Calculated properties

HSE06 run on orthorhombic HgZn4STe4(100) surface (Imm2), film 4.3 angstroms in thickness finished: avg. NN distance rNN = 2.483 Å, geometric slab thickness excluding atomic radii = 3.290 Å, shortest nearest-neighbor distance = 2.290 Å
rVV10 run on monoclinic Hf5S6Se4 (C2/m) finished: computed band-gap energy = 0.76 eV; vs expt.: HfS1.2Se0.8 (alloy, CdI2-type layered hexagonal, P-3m1): band gap 1.66 eV (300 K, optical absorption)
HSE06+D3 run on SnSe5 (C2/m) finished: computed minimum direct band gap = 1.441 eV
PBEsol run on monoclinic PbGeSi16C2 (Cm) finished: density = 3.279 g/cm³, unit cell dimension a = 30.90 Å, unit-cell parameter b = 3.677 Å, lattice parameter c = 6.735 Å, angle between the a and c axes of the conventional cell = 94.37 °, mean interatomic distance between germanium and its 4 nearest neighbouring atoms = 2.357 Å
DD-r2SCANH run on orthorhombic Rb3TaS2Se2 (Fmm2), neutral v_Rb defect (next to 4 S and 2 Se), 32 atoms/cell finished: net spin magnetic moment per cell = 1 μ_B, highest spin moment of any atom = 0.156 μ_B
PBEsol run on tetragonal Pt4Cu5 (I4/mmm) finished: C33 = 285.5 GPa, C44 = 109.7 GPa, isotropic Poisson ratio (VRH) = 0.357, polycrystalline P-wave velocity = 4.495 km/s, S-wave velocity of the polycrystalline material = 2.119 km/s, ΘD (elastic) = 301.6 K
PBEsol run on BaTaSbO6 (P312) finished: polycrystalline P-wave velocity = 4.757 km/s, S-wave velocity of the polycrystalline material = 2.465 km/s, ΘD (elastic) = 328.4 K
PET-MAD-S 1.6 (machine-learned potential) run on tetragonal Ca2Pd2Bi (P4/mbm) (remark: doubtful: it relaxed to a cell whose proportions differ from the given one's by over 8%) finished: Voigt–Reuss–Hill shear modulus = 21.92 GPa, Hill Young's modulus EH = 58.56 GPa, C11 = 90.14 GPa, C12 = 46.91 GPa, C13 = 49.33 GPa, C33 = 68.01 GPa
HSE12 run on La2SiBr2 (C2/m) finished: computed band-gap energy = 0.75 eV
HSE06 run on tetragonal W5RuPt4(101) surface (P4/mmm), film 10.8 angstroms in thickness finished: density of states within about 0.2 eV of the Fermi energy = 0.671 states/eV per atom
PBEsol+DMFT run on LaCoPdP2, (110) film, about 8 Å thick ({100} on the underlying tetragonal axes), with Fe for the outermost Co finished: largest paramagnetic-state d-shell local moment at long times = 1.620 μ_B, largest instantaneous d-shell magnetic moment = 2.210 μ_B, m*/m_band = 2.309
r2SCAN run on hexagonal Sc3RhNi2Sn3(10-10) surface (P-62m), film 6.3 angstroms in thickness finished: density of states within about 0.2 eV of the Fermi energy = 0.666 states/eV per atom
PET-MAD-S 1.6 (machine-learned potential) run on orthorhombic YScGe2(110) surface (Pmc2_1), film 9.4 angstroms in thickness finished: γ_surf = 1.41 J/m^2
LDA run on rhombohedral ZnTe (R-3m), neutral v_Te defect, 28-atom host supercell, Te-rich regime (remark: doubtful: it includes the strain energy of another functional's geometry) finished: formation enthalpy = 2.25 eV
HISS run on monoclinic LuSeO3F(010) surface (P2_1/m), film 10.3 angstroms in thickness finished: CBM depth below vacuum = 2.12 eV
r2SCAN+D3(BJ) run on hexagonal HfTiPd4Al2(11-20) surface (P-6m2), film 6.3 angstroms in thickness finished: electron work function = 4.52 eV